Calculated properties

At the HSE06+D3 level, 2H-tungsten(IV) selenide (+1.2% shear strain between [11-20] and [1-100]) (remark: without LO-TO splitting) shows a highest phonon wavenumber at q = 0 (without LO–TO splitting) of 323 1/cm. Measurements on unstrained WSe2 (P63/mmc) find a highest zone-centre phonon of 310 cm⁻¹ (resonant Raman scattering).
At the DFT-r2SCAN level, tetragonal RhAl (rhodium aluminide) (P4/mmm) shows a ρph(300 K) in the ab plane of 4.150 μΩ·cm, a phonon-limited resistivity along the c axis at 300 K of 4.141 μΩ·cm, an e-ph coupling constant of 0.115 and an electron MFP at 300 K of 59.61 nm.
At the DFT-r2SCAN level, rhombohedral NiTa₂V₃ (R3̄m) shows a ρph(300 K) in the ab plane of 56.73 μΩ·cm, a phonon-limited resistivity along the c axis at 300 K of 59.48 μΩ·cm, an e-ph coupling constant of 0.632 and an electron MFP at 300 K of 1.989 nm.
At the DFT-PBEsol level, monoclinic PdSe₂ (palladium diselenide) (P2₁/c) (at 2 GPa) shows a wavenumber of the lowest-lying optical phonon at the Brillouin zone centre (negative if imaginary) of 54.63 1/cm.
At the DFT-r2SCAN level, tetragonal GaGe₂MgSr (I4̄m2) shows a mean atomic volume of 22.4 Å3/atom.
At the DFT-r2SCAN level, rhombohedral Al₂As₃Ga₃N₂ (R3m) shows a wavenumber of the lowest-lying optical phonon at the Brillouin zone centre (negative if imaginary) of 49.52 1/cm.
According to DFT-PBEsol, tetragonal BaSrZn (P4/mmm) (on the lattice of BaCaZn) has a ρph(300 K) in the ab plane of 35.98 μΩ·cm, a phonon-limited resistivity along the c axis at 300 K of 62.61 μΩ·cm, an e-ph coupling constant of 0.416 and an electron MFP at 300 K of 4.486 nm.
At the PBEsol+SOC level, rhombohedral H₆OsTh (R3̄m) (at 2 GPa) (remark: without LO-TO splitting) shows a highest phonon wavenumber at q = 0 (without LO–TO splitting) of 2054 1/cm.
According to r²SCAN+SOC, PbS2 (I4/mcm) (remark: doubtful: the gap is so narrow that the bands may be crossed or inverted) has a computed minimum direct band gap of 0.812 eV.
At the DFT-r2SCAN level, tetragonal PbSe₅Sr₄ (I4/m) shows an effective mass of electrons of 0.26 m_e.
According to N12, tetragonal NbAs (niobium monoarsenide) (I4₁md) has a mean atomic volume of 16.7 Å3/atom. In experiments on it, the volume is 17.39 Å³/atom (diffraction).
At the SCAN level, monoclinic MgN₆Sr₂Zr₃ (C2/m) (remark: doubtful: it includes the strain energy of another functional's geometry) shows an enthalpy of mixing ΔH_mix from the R3̄m end members SrZrN₂ and MgZrN₂ of 74.26 meV per atom.
According to MACE-MPA-0 (machine-learned potential), Ca2ZrSnN4 (P2/m) has a ΔHf of -0.96 eV per atom.
According to HISS, LaScGa2 (P4/mmm) has a mean atomic volume of 22.5 Å3/atom.
At the rVV10+U level, perovskite strontium ferrate(IV) shows a DOS within ~0.2 eV of EF of 0.203 states/eV per atom, a spin polarization near EF of 27.77 % and a largest single-site spin moment (m_max) of 3.568 Bohr magnetons. In the lab, it shows an ordered moment of 2.7 μB (cubic perovskite, for Fe, 77 K, stoichiometric, helical order).
According to Hartree-Fock+SOC, Ge3N2O3 (Cmcm) (remark: doubtful: it relaxed to a cell whose proportions differ from the given one's by over 8%) has an incompressibility of 229 GPa.
At the r²SCAN+SOC level, Mg3PtCu2 (P4/mmm) shows a DOS within ~0.2 eV of EF of 0.305 states/eV per atom.
At the GAM level, monoclinic Sn₆Ta₅V (C2/m) (remark: doubtful: it includes the strain energy of another functional's geometry) shows a ΔHf of 0.25 eV per atom.
At the r²SCAN+D3(BJ)-ATM level, thortveitite (scandium pyrosilicate) (-3% biaxial strain in the (100) plane) shows a mean atomic volume of 11.0 Å3/atom. Experimentally, unstrained Sc2Si2O7 (C2/m) has a volume of 11.47 Å³/atom (diffraction).
At the DFT-PBEsol level, SrPtGa3 (I4mm) (at 5 GPa) shows a mean atomic volume of 18.9 Å3/atom.
According to DFT-PBEsol, rhombohedral Cd₃HgMgSe₅ (R3m) (remark: doubtful: two programs disagree under PBEsol) has a κL along the c axis at 300 K of 1.127 W/m-K.
At the r²SCAN-L level, tetragonal AlCd₂In₃Y₆ (I4mm) (remark: doubtful: it includes the strain energy of another functional's geometry) shows a ΔHf of -0.46 eV per atom.
At the DFT-HSE06 level, α-elemental boron (R3̄m) shows a computed minimum direct band gap of 2.433 eV. Experiment gives B (amorphous) a smallest direct gap of 2.08 eV (298 K, onset of direct absorption, tentative assignment, 0.37 um film, optical absorption).
According to AM05, cubic Ag₃Pt (Pm3̄m) has a DOS within ~0.2 eV of EF of 0.341 states/eV per atom and a mean Fermi velocity ⟨vF⟩ of 8.435 10⁵ m/s.